{"formula": "Ca2HfVN4", "sg": "P2/m", "xc": "DFT (PBEsol)", "remark": "without LO-TO splitting", "highest optical phonon frequency at Γ [cm⁻¹]": 668}
{"formula": "TaAuPtPd", "sg": "I-4m2", "xc": "DFT (PBEsol)", "remark": "without LO-TO splitting", "highest optical phonon frequency at Γ [cm⁻¹]": 185}
{"formula": "ordered AlAs0.75Sb0.25", "sg": "Pmm2", "case": "at 6 GPa", "xc": "DFT (PBEsol)", "remark": "without LO-TO splitting", "highest optical phonon frequency at Γ [cm⁻¹]": 399}
{"formula": "rocksalt SrO", "sg": "Fm-3m", "xc": "DFT (PBEsol)", "remark": "without LO-TO splitting", "highest optical phonon frequency at Γ [cm⁻¹]": 205, "experiment": "highest zone-centre phonon 224 cm⁻¹"}
{"formula": "Ba2STe", "sg": "R-3m", "xc": "DFT (PBEsol)", "remark": "without LO-TO splitting", "highest optical phonon frequency at Γ [cm⁻¹]": 169}
{"formula": "YNiSi", "sg": "P63/mmc", "xc": "DFT (PBEsol)", "remark": "without LO-TO splitting", "highest optical phonon frequency at Γ [cm⁻¹]": 372}
{"formula": "Ga2AsSb", "sg": "Cm", "case": "+3% uniaxial strain along [100]", "xc": "DFT (PBEsol)", "remark": "without LO-TO splitting", "highest optical phonon frequency at Γ [cm⁻¹]": 244}
{"formula": "L21 TiCo2Al", "xc": "SevenNet-l3i5 (machine-learned potential)", "remark": "without LO-TO splitting", "highest optical phonon frequency at Γ [cm⁻¹]": 260}
{"formula": "ZnAl2SiP4", "sg": "I-42m", "xc": "MACE-MPA-0+D3(BJ) (machine-learned potential)", "remark": "without LO-TO splitting", "highest optical phonon frequency at Γ [cm⁻¹]": 448}
{"formula": "V2PdAuS4", "sg": "P-3m1", "xc": "PET-MAD-S 1.6 (machine-learned potential)", "remark": "without LO-TO splitting", "highest optical phonon frequency at Γ [cm⁻¹]": 495}
{"formula": "FeRh2In", "sg": "P4/mmm", "case": "-3% uniaxial strain along [100]", "xc": "HSE06 hybrid DFT", "remark": "without LO-TO splitting", "highest optical phonon frequency at Γ [cm⁻¹]": 264}
{"formula": "ZrFe4Au", "sg": "F-43m", "case": "-1.5% biaxial strain in the (001) plane, other dimensions held", "xc": "DFT (PBEsol)", "remark": "without LO-TO splitting", "highest optical phonon frequency at Γ [cm⁻¹]": 339}
{"formula": "Cu3PO4", "sg": "P-43m", "xc": "PET-OMat-S (machine-learned potential)", "remark": "without LO-TO splitting", "highest optical phonon frequency at Γ [cm⁻¹]": 914}
{"formula": "CrTiSi3C5", "sg": "P3m1", "case": "-1% biaxial strain in the (0001) plane", "xc": "CHGNet 0.3.0 (machine-learned potential)", "remark": "without LO-TO splitting", "highest optical phonon frequency at Γ [cm⁻¹]": 801}
{"formula": "LaMnSbO6", "sg": "P312", "case": "-3% biaxial strain in the (10-10) plane", "xc": "DFT (PBEsol)", "remark": "without LO-TO splitting", "highest optical phonon frequency at Γ [cm⁻¹]": 693}
{"formula": "Ta3Nb4", "sg": "I4/mmm", "case": "+1.5% biaxial strain in the (110) plane", "xc": "r2SCAN meta-GGA", "remark": "without LO-TO splitting", "highest optical phonon frequency at Γ [cm⁻¹]": 200}
{"formula": "1T-PtTe2", "case": "-0.8% biaxial strain in the (0001) plane", "xc": "rev-vdW-DF2", "remark": "without LO-TO splitting", "highest optical phonon frequency at Γ [cm⁻¹]": 168}
{"formula": "In5AlN5As", "sg": "P3m1", "xc": "DFT (PBEsol)", "remark": "without LO-TO splitting", "highest optical phonon frequency at Γ [cm⁻¹]": 693}
{"formula": "ZnNbF6", "sg": "P312", "case": "at 10 GPa", "xc": "SevenNet-l3i5 (machine-learned potential)", "remark": "without LO-TO splitting", "highest optical phonon frequency at Γ [cm⁻¹]": 626}
{"formula": "MgCd2Zn4O7", "sg": "Cm", "case": "+1% biaxial strain in the (001) plane, other dimensions held", "xc": "HSE06 hybrid DFT", "remark": "without LO-TO splitting", "highest optical phonon frequency at Γ [cm⁻¹]": 555}
{"formula": "LiAgGa2Te4", "sg": "I-4", "xc": "PET-OMat-S (machine-learned potential)", "remark": "without LO-TO splitting", "highest optical phonon frequency at Γ [cm⁻¹]": 302}
{"formula": "BaTa2F6", "sg": "P-31m", "xc": "SevenNet-l3i5 (machine-learned potential)", "remark": "without LO-TO splitting", "highest optical phonon frequency at Γ [cm⁻¹]": 492}
{"formula": "tetragonal Fe2B", "sg": "I4/mcm", "case": "at 8 GPa", "xc": "DFT (PBEsol)", "remark": "without LO-TO splitting", "highest optical phonon frequency at Γ [cm⁻¹]": 611}
{"formula": "1T-ZrTe2", "sg": "P-3m1", "case": "+3% uniaxial strain along [11-20], other dimensions held", "xc": "HSE06+D3(BJ)", "remark": "without LO-TO splitting", "highest optical phonon frequency at Γ [cm⁻¹]": 235}
{"formula": "In3Al3Sb2As4", "sg": "P3m1", "case": "-2% biaxial strain in the (11-20) plane", "xc": "HSE06 hybrid DFT", "remark": "without LO-TO splitting", "highest optical phonon frequency at Γ [cm⁻¹]": 384}
{"formula": "Hf2Pb", "sg": "I4/mcm", "xc": "HSE06 hybrid DFT", "remark": "without LO-TO splitting", "highest optical phonon frequency at Γ [cm⁻¹]": 207}
{"formula": "CaBi2TiO6", "sg": "R3", "case": "at 6 GPa", "xc": "DFT (PBEsol)", "remark": "without LO-TO splitting", "highest optical phonon frequency at Γ [cm⁻¹]": 680}
{"formula": "Pd9Al2Cd", "sg": "P-3m1", "case": "on the lattice of Pd9CdIn2", "xc": "r2SCAN meta-GGA", "remark": "without LO-TO splitting", "highest optical phonon frequency at Γ [cm⁻¹]": 200}
{"formula": "CdHg3STe3", "sg": "Amm2", "xc": "r2SCAN meta-GGA", "remark": "without LO-TO splitting", "highest optical phonon frequency at Γ [cm⁻¹]": 212}
{"formula": "MgGe2O5", "sg": "Cmcm", "xc": "r2SCAN meta-GGA", "remark": "without LO-TO splitting", "highest optical phonon frequency at Γ [cm⁻¹]": 867}
{"formula": "LaLi5F8", "sg": "I-4m2", "xc": "DFT (PBEsol)", "remark": "without LO-TO splitting", "highest optical phonon frequency at Γ [cm⁻¹]": 536}
{"formula": "WCo2", "sg": "Immm", "xc": "PET-OMat-S (machine-learned potential)", "remark": "without LO-TO splitting", "highest optical phonon frequency at Γ [cm⁻¹]": 229}